Simulation summary

crystal	space group	system	observed	functional	remark	result
barium aluminum niobate (Ba2AlNbO6)	Fm-3m, cubic	-	-	SevenNet-0+D3(BJ) (machine-learned potential)	-	bulk modulus B0 157 GPa
MoRh3Co2	P-6m2, hexagonal	-	-	LAK	-	calculated Eg 0.00 eV
Nb3Ru	Pm-3n, cubic	-	-	HSE06	-	mean density of states in a window of roughly ±0.2 eV centred on EF 0.559 states/eV per atom
FeCoNi6	Cmcm, orthorhombic	biaxial ε∥ = +0.5%, (010) plane	-	PBEsol	-	net magnetic moment μ 1.05 μB per atom
Al2In2PAsSb2	Amm2	-	-	PBEsol	-	atomic volume 27.7 Å3/atom
Pt2Ni2AgRu3	Pmm2, orthorhombic	-	-	HSE06	doubtful: it includes the strain energy of another functional's geometry	relative energy E_rel (reference: I4mm ordering) -117.4 meV per atom
sodium monoxide (Na2O)	Fd-3m, cubic	biaxial ε∥ = -1%, (111) plane	unstrained Na2O (Fm-3m): volume = 14.25 Å³/atom (diffraction)	r2SCAN+D3(BJ)-ATM	-	atomic volume 40.2 Å3/atom
IrIn2BiO8	Cmmm, orthorhombic	biaxial ε∥ = -1.6%, (001) plane	-	BEEF-vdW	-	mean density of states in a window of roughly ±0.4 eV centred on EF 0.204 states/eV per atom; spin polarisation near the Fermi level 21.98 %; highest spin moment of any atom 1.000 Bohr magnetons
Pd2AgCu3	I4/mmm, tetragonal	-	-	HSE06	-	mean density of states in a window of roughly ±0.4 eV centred on EF 0.179 states/eV per atom
FeV2TeS5	Cm, monoclinic	-	-	LDA	doubtful: it includes the strain energy of another functional's geometry	formation energy -0.66 eV per atom
V9O17	P-1	-0.75% biaxial strain in the (001) plane	-	LDA	-	spin polarisation near the Fermi level 63.04 %
LaOs2Ga2C	P4/mmm	-	-	LDA	-	atomic volume 15.5 Å3/atom
ordered YAs0.5Sb0.5	P3m1, trigonal	-	-	HSE06	doubtful: it includes the strain energy of another functional's geometry	formation energy -1.53 eV per atom
GeSiC	P-3m1, trigonal	biaxial ε∥ = -3.6%, (0001) plane	-	r2SCAN+rVV10	-	calculated Eg 0.00 eV
VRu4Ge3	I4/mmm, tetragonal	-	-	r2SCAN	-	atomic volume 13.6 Å3/atom
ordered In0.5Ga1.5O3	Cm, monoclinic	-	In0.5Ga1.5O3 (alloy, monoclinic beta-Ga2O3 type (dominant), C2/m): band gap = 4.55 eV (film)	r2SCAN	-	calculated direct band gap 2.427 eV
copper zinc tin sulphide (Cu2ZnSnS4)	I-42m, tetragonal	-	Cu2ZnSnS4 (I-4): volume = 20.02 Å³/atom (293 K, diffraction)	PBEsol	-	atomic volume 19.4 Å3/atom
Ga4Al2P3As3	Pm, monoclinic	-	-	r2SCAN	-	cell length a 6.810 angstrom; lattice parameter b 3.937 angstrom; unit-cell parameter c 9.634 angstrom; density ρ 4.182 g/cm3; average nearest-neighbor distance ⟨dNN⟩ 2.392 angstrom; conventional unit cell angle β 90.06 deg
ZrPd	P4/nmm	-	-	HSE06	without LO-TO splitting	highest Γ-point phonon frequency 212 cm-1
MnFe2Pt2Ni5	P4/mmm, tetragonal	-	-	PBEsol	-	cell length a 2.599 angstrom; unit-cell parameter c 17.56 angstrom; density ρ 11.91 g/cm3; average nearest-neighbor distance ⟨dNN⟩ 2.505 angstrom; shortest Fe–X distance (X in the first shell) 2.473 angstrom; maximum distance from Fe to its first-shell neighbors 2.599 angstrom
ordered Zr0.75Ti0.25Se	Fdd2, orthorhombic	biaxial ε∥ = -1.6%, (100) plane	-	r2SCAN	-	cell length a 12.37 angstrom; lattice parameter b 14.31 angstrom; unit-cell parameter c 6.907 angstrom; density ρ 6.924 g/cm3; average nearest-neighbor distance ⟨dNN⟩ 2.677 angstrom; shortest Se–X distance (X in the first shell) 2.653 angstrom
C14H4Se12	P-1, triclinic	-	-	HSEsol+SOC	-	calculated direct band gap 1.742 eV; hole conductivity effective mass (directional harmonic mean) 1.243 m₀
barium indium oxide (Ba2In2O5)	Ima2, orthorhombic	-1% uniaxial strain parallel to [010]	-	r2SCAN	-	maximum distance from Ba to its first-shell neighbors 2.888 angstrom; mean lateral strain ε_lat 0.317 %
Ni2AuIn	P4/mmm, tetragonal	-	-	PBEsol	-	formation energy -0.14 eV per atom
L21 MnCo2Si	-	-	saturation moment per atom = 1.2 μB (L21, polycrystal, bulk sample)	OFR2	-	net magnetic moment μ 1.25 μB per atom
Pb2SnTiO6	P4mm, tetragonal	-	-	SevenNet-l3i5 (machine-learned potential)	-	bulk modulus B0 98 GPa
ordered Sr0.5Ca0.5Mg2Al2N4	P1, triclinic	biaxial ε∥ = +0.75%, (001) plane	-	PBEsol	-	strain energy per atom 1.045 meV per atom; average in-plane stress (tensile positive) 1.930 GPa
KHfCl3	P63/mmc, hexagonal	-	-	TM	doubtful	mean density of states in a window of roughly ±0.2 eV centred on EF 0.359 states/eV per atom
In5AlP5Sb	Pmm2, orthorhombic	uniaxial strain ∥ [100]: +2%, transverse dimensions constant	-	r2SCAN	-	calculated direct band gap 0.489 eV
C7H7Cl2CuN7	P-1, triclinic	pressure: 1.5 GPa	-	HSE06+D3(BJ)	-	calculated Eg 2.61 eV
Ag2ZnGeS2Se2	Fmm2, orthorhombic	-	-	HSE06	-	calculated Eg 1.06 eV
Nb5Cu3	P4/mmm, tetragonal	-	-	LDA	-	mean density of states in a window of roughly ±0.2 eV centred on EF 0.876 states/eV per atom